| Compound | Space group | measured | Theory | Remark | Result |
|---|---|---|---|---|---|
| Sr2CdAs2 | Cmc21 | - | r2SCAN+rVV10 | - | density 5.10 g/cm³; energy above competing phases -73 meV/atom; cohesive energy 3.42 eV/atom |
| Sr$_2$MgF$_6$ | No. 139 | - | HSE | - | calculated least direct gap 8.94 eV; density 4.27 g/cm³ |
| LuBi$_2$O$_4$Br | No. 123 | - | HSE | - | calculated band gap 2.3 eV |
| MnFeNiPt$_2$ | No. 8 | - | r²SCAN | - | volume 14 Å³/atom |
| BaMnO2 | I-42d | - | r2SCAN+U | - | volume 17 Å³/atom |
| Ag$_2$GeS$_3$ | No. 36 | volume 22.06 Å³/atom (diffraction) | GGA-PBE | - | volume 23 Å³/atom |
| NaBa$_2$CuO$_3$ | No. 123 | - | GGA-PBE | - | volume 20 Å³/atom |
| C15 LaMg$_2$ | No. 227 | volume 28.27 Å³/atom (diffraction) | r²SCAN | - | volume 28 Å³/atom |
| ZnBe$_2$MoN$_4$ | No. 31 | - | HSE | - | calculated band gap 3.5 eV |
| LiCdMn$_2$Se$_4$ | No. 82 | - | GGA-PBE | - | formation energy -0.6 eV/atom |
| Ca$_3$Ni$_{13}$B$_2$ | No. 191 | - | GGA-PBE | - | largest atomic moment 0.50 μB; magnetisation 0.15 T; size of the spin polarisation at Fermi level 50 %; lead of parallel spins over the best other order 1 meV per magnetic atom |
| Ti$_2$Mn$_2$SiC$_3$ | No. 194 | - | r²SCAN | - | density 5.40 g/cm³; cohesive energy 5.95 eV/atom; states at Fermi level 0.307 per eV per atom |
| YIrGa | Pnma | - | GGA-PBE | - | density 10.07 g/cm³; energy above competing phases -58 meV/atom; cohesive energy 5.58 eV/atom; states at Fermi level 0.59 per eV per atom |
| L11 AgSbTe$_2$ | - | AgSbTe2 (Fm-3m): formation enthalpy -44.5 kJ/mol (298 K, EMF) | r²SCAN | - | formation energy -0.1 eV/atom |
| MgAlBO$_4$ | No. 82 | - | r²SCAN | - | net magnetic moment 0.0 μB/atom |
| (BrCl)(ICl) | No. 39 | - | r2SCAN+D4 | - | net magnetic moment 0.0 μB/atom |
| YOs$_3$B$_2$ | No. 191 | - | GGA-PBE | - | density 13.97 g/cm³; cohesive energy 7.31 eV/atom; states at Fermi level 0.48 per eV per atom |
| AuV2F3 | I4/mmm | - | r2SCAN+U | - | formation energy -1.6 eV/atom |
| Na11Mn8(PO4)P8 | C2 | - | r²SCAN | - | volume 18 Å³/atom |
| CaSm$_2$BeO$_5$ | No. 19 | - | HSE | 4f levels left out | calculated least direct gap 5.67 eV |
| K$_2$ICl$_2$ | No. 87 | - | HSE | - | calculated least direct gap 1.40 eV |
| TlInS$_2$-II | No. 166 | volume 23.39 Å³/atom (diffraction) | r2SCAN+rVV10 | - | volume 24 Å³/atom |
| Cs2TlScF6 | Fm-3m | - | r2SCAN0 | - | formation energy -3.4 eV/atom |
| SrNiF6 | R-3m | - | r²SCAN | - | electronic permittivity by r2SCAN 3.04 |
| LiMg2MnH6 | P-3m1 | - | r²SCAN | - | calculated band gap 1.7 eV |
| Na2BaSnS4 | I-42d | band gap 3.27 eV (powder) | HSE | - | calculated band gap 2.9 eV |
| Rb$_2$HfO$_3$ | No. 12 | - | r²SCAN | - | volume 17 Å³/atom |
| KRuF$_6$ | No. 148 | - | a test of r2SCAN's magnetic order (no splitting calculated) | - | mean altermagnetic splitting in HSE06 0.000 eV |
| KNbS$_2$ | No. 187 | - | HSEsol | - | calculated least direct gap 1.64 eV; density 4.23 g/cm³ |
| ScNbPt$_2$Sn$_2$ | No. 122 | - | r²SCAN | - | volume 21 Å³/atom |
| Sc$_2$Ni$_2$SnTe | No. 160 | - | GGA-PBE | - | formation energy -0.8 eV/atom |
| TlCo$_2$F$_6$ | No. 74 | - | r2SCAN+U | - | density 5.32 g/cm³; energy above competing phases 60 meV/atom |